Calculations on CoAl (space group R-3m) with EAM (force field) (remark: doubtful: it relaxed to a cell whose proportions differ from the given one's by over 8%) yield an atomic volume of 14 Å³ per atom. With PBEsol, we obtain for tetragonal FeZr2 an atomic volume of 18 Å³ per atom. As measured, it has a volume of 19.01 Å³/atom (diffraction). Calculations on CsCl-type LiPd (space group Pm-3m) with PBEsol yield an atomic volume of 13 Å³ per atom. As measured, LiPd (Pm-3m) has a volume of 13.19 Å³/atom (diffraction). With PBEsol, we obtain for Rb2Cs2NCl (space group Pm) an atomic volume of 37 Å³ per atom. Calculations on Co4B3 (space group C2/c) (uniaxially strained by -0.5% along [001]) with PET-OMat-S (machine-learned potential) yield an atomic volume of 8 Å³ per atom. Calculations on WNbO5 (space group I4mm) with PBE yield an atomic volume of 19 Å³ per atom. Calculations on GeBiSbS4 (space group I-4m2) (at 6 GPa) with PBEsol yield an atomic volume of 21 Å³ per atom. Calculations on BiF3 (space group Pm-3m) with r2SCAN yield an atomic volume of 23 Å³ per atom. Experimentally, BiF3 (Fm-3m) has a volume of 12.10 Å³/atom (295 K, diffraction). With PBE, we obtain for CuPt-ordered AlInP2 (space group R3m) an atomic volume of 23 Å³ per atom. Calculations on GaScYN3 (space group P3m1) ((0001) biaxial strain, ε = -1.2%) with PBEsol yield an atomic volume of 11 Å³ per atom. With SevenNet-0 (machine-learned potential), we obtain for SiSnGe2O8 (space group Cmmm) an atomic volume of 10 Å³ per atom. Calculations on Ga2La3Eu3O10 (space group Fmm2) with r2SCAN yield an atomic volume of 14 Å³ per atom. Calculations on SiGe (space group I-4m2) with GFN1-xTB (tight binding) yield an atomic volume of 23 Å³ per atom. With MACE-MPA-0 (machine-learned potential), we obtain for AlGaO3 (space group R3) an atomic volume of 10 Å³ per atom. With PET-MAD-S 1.6 (machine-learned potential), we obtain for TiSiC2 (space group P3m1) (uniaxially strained by -1% along [0001]) an atomic volume of 12 Å³ per atom. Calculations on Al5BN6 (space group R3) (uniaxially strained by -1.2% along [0001]) with PET-MAD-S 1.6+D3(BJ) (machine-learned potential) yield an atomic volume of 9 Å³ per atom. Calculations on SnPbO2 (space group R3m) ((0001) biaxial strain, ε = -1.5%) with PET-MAD-S 1.6 (machine-learned potential) yield an atomic volume of 18 Å³ per atom. Calculations on Ge3Br2I4 (space group P-3m1) ((0001) biaxial strain, ε = +1%) with rev-vdW-DF2 yield an atomic volume of 34 Å³ per atom. Calculations on GaIn2N3 (space group P-3m1) with LDA yield an atomic volume of 11 Å³ per atom. With PBEsol, we obtain for CdCu2SiSe4 (space group I-4) an atomic volume of 22 Å³ per atom. Calculations on AsRuO3 (space group R3m) with LDA yield an atomic volume of 12 Å³ per atom. Calculations on CaBa2B2O6 (space group C2/m) ((001) biaxial strain, ε = -3%) with PET-OMAD-S (machine-learned potential) yield an atomic volume of 13 Å³ per atom. As measured, unstrained CaBa2B2O6 (C2/m) has a volume of 13.76 Å³/atom (diffraction). Calculations on AlN (space group Fm-3m) with LDA yield an atomic volume of 8 Å³ per atom. Measurements on AlN (P63mc) find a volume of 10.43 Å³/atom (diffraction). With PBEsol, we obtain for Cu5Ni (space group P4/mmm) (uniaxially strained by +0.5% along [100]) an atomic volume of 11 Å³ per atom. Calculations on zirconium disulfide (ZrS2) (space group P42/nmc) with LDA yield an atomic volume of 20 Å³ per atom. Calculations on rutile manganese(II) fluoride (space group P42/mnm) ((001) biaxial strain, ε = +2.4%) with MACE-MPA-0 (machine-learned potential) (remark: not the ground state) yield an atomic volume of 14 Å³ per atom. In the lab, unstrained MnF2 (P42/mnm) shows a volume of 13.11 Å³/atom (diffraction). Calculations on NiCoRu (space group P21/m) with PBEsol yield an atomic volume of 11 Å³ per atom. Calculations on Ga4SbAs2P (space group P-42m) with GFN1-xTB (tight binding) yield an atomic volume of 25 Å³ per atom. Calculations on bcc tantalum with PBEsol yield an atomic volume of 18 Å³ per atom. Experimentally, Ta (Im-3m) has a volume of 18.06 Å³/atom (diffraction). With PBE+D3(BJ), we obtain for MoW2VS8 (space group P-6m2) an atomic volume of 17 Å³ per atom. Calculations on cubic germanium telluride (space group Fm-3m) with LDA yield an atomic volume of 26 Å³ per atom. When it is measured, the volume is 26.81 Å³/atom (diffraction). With PET-OMAD-S (machine-learned potential), we obtain for Cr2Nb2CN (space group P4mm) (uniaxially strained by -3% along [100]) an atomic volume of 11 Å³ per atom.